Simulation summary

At the HSE06 level, Mg6STe5 in P3m1 shows a theoretical bandgap energy of 2.79 eV.

According to r²SCAN, AlCu6 in C2/m (on the lattice of CoCu6) has a theoretical bandgap energy of 0.00 eV.

According to HSE12s, hexagonal InGaS3 in P6_1 has a theoretical bandgap energy of 3.30 eV. When it is measured, the band gap is 2.73 eV (imaging spectroscopic ellipsometry).

At the MS0 level, rhombohedral Pb7STe6 in R-3m (P = 4 GPa) shows a theoretical bandgap energy of 0.51 eV.